DFT results

crystal  symmetry  case  functional  remark  result  measured
tetragonal TaTiNb2Cu4  P4mm  -  DFT (PBEsol)  -  average volume per atom 15 Å3/atom  -
rhombohedral ordered HgS0.5Te0.5  R3m  at the lattice parameters of Cd2STe  DFT (LDA)  -  elastic stiffness c33 89.79 GPa; elastic stiffness c44 9.50 GPa; VRH Poisson's ratio 0.399; longitudinal sound speed in the polycrystalline material 3.006 km s⁻¹; vt (polycrystal) 1.232 km s⁻¹; ΘD (elastic) 135.5 K  -
tetragonal LiAuCl2  P4/mmm  -  optB88-vdW  -  electron band mass 0.28 m₀  -
tetragonal ordered Sc0.5In0.5N  P4/mmm  -  revPBE  doubtful: it includes the strain energy of another functional's geometry  energy relative to the Pmm2 ordering 23.35 meV per atom  -
α-titanium nitride bromide  Pmmn  +1.5% equibiaxial strain in (001), other strain components zero  HSEsol  -  calculated bandgap energy 1.4 eV  -
Co3Cu  P-3m1  +1.5% biaxial strain in the (11-20) plane  DFT (PBEsol)  -  strain perpendicular to the (11-20) plane -1.049 %  -
orthorhombic tantalum(V) oxide  Pmm2  uniaxial [100] strain of -0.5%  MACE-MPA-0 (machine-learned potential)  doubtful  average volume per atom 13 Å3/atom  unstrained Ta2O5 (Pmmm): volume = 12.73 Å³/atom (diffraction)
orthorhombic ordered TaGa0.5Al0.5  Pmmm  under biaxial strain of -2.25% in the (001) plane  rSCAN  -  density of states within about 0.2 eV of the Fermi energy 0.363 states/eV per atom; Fermi-surface average of vF 6.228 10⁵ m/s  -
PdNi3GeSi3  Pm  -2.25% biaxial strain in the (100) plane  DFT (PBEsol)  -  average volume per atom 13 Å3/atom  -
tetragonal InGaScN3  I4mm  -  DFT (PBE)  -  E_f -0.4 eV/atom  -
WSe2  -  sheet, on the lattice of WS2  DFT (PBEsol)  -  electron affinity (EA) 3.6 eV  -
cubic AuAgZn2  Fm-3m  -  PET-MAD-S 1.6 (machine-learned potential)  -  E_f -0.2 eV/atom  -
tetragonal bismuth(V) fluoride  I4/m  -  PBE+D3(BJ)  doubtful  average volume per atom 16 Å3/atom  volume = 15.26 Å³/atom (diffraction)
tetragonal Y2CH2  I-4m2  -  DFT (PBEsol)  without LO-TO splitting  highest phonon wavenumber at q = 0 (without LO–TO splitting) 1525 cm^-1  -
LaScTaNbO8  P2  -  hybrid DFT (HSE06)  -  calculated bandgap energy 5.1 eV  -
trigonal AgPd6AuSn4  P-3m1  at p = 3 GPa  DFT (PBE)  doubtful  density of states within about 0.4 eV of the Fermi energy 0.365 states/eV per atom  -
rhombohedral ordered Mg0.2Hg0.2Cd0.6S  R3m  -  DFT (r2SCAN)  -  calculated bandgap energy 1.1 eV  -
rhombohedral PtSiCSn  R3m  at the lattice parameters of PbSiCSn  DFT (PBE)  -  calculated bandgap energy 0.0 eV  -
cubic cobalt monohydride  Fm-3m  -  DFT (r2SCAN)  -  magnetic moment 0.7 Bohr magnetons per atom  -
BaHg  Pm-3m  -  DFT (PBE)  -  bulk modulus B0 23 GPa  -
LaLuSc2O6  P-3m1  -  DFT (PBE)  -  directionally averaged hole effective mass (harmonic mean) 1.890 m₀  -
SnSi3O8  Cmmm  -  DFT (PBEsol)  doubtful  calculated bandgap energy 3.3 eV  -
trigonal ordered In0.5Al0.5YN2  P3m1  under biaxial strain of +1% in the (0001) plane  HSE06@PBE  -  calculated minimum direct band gap 2.046 eV  -
tetragonal PdCdInZn  P4mm  -  MACE-MPA-0 (machine-learned potential)  -  Hill-averaged shear modulus GH 16.23 GPa; isotropic Young's modulus in the Voigt–Reuss–Hill (VRH) scheme 45.25 GPa; elastic stiffness c11 74.28 GPa; elastic stiffness c12 68.72 GPa; elastic stiffness c13 62.69 GPa; elastic stiffness c33 114.7 GPa  -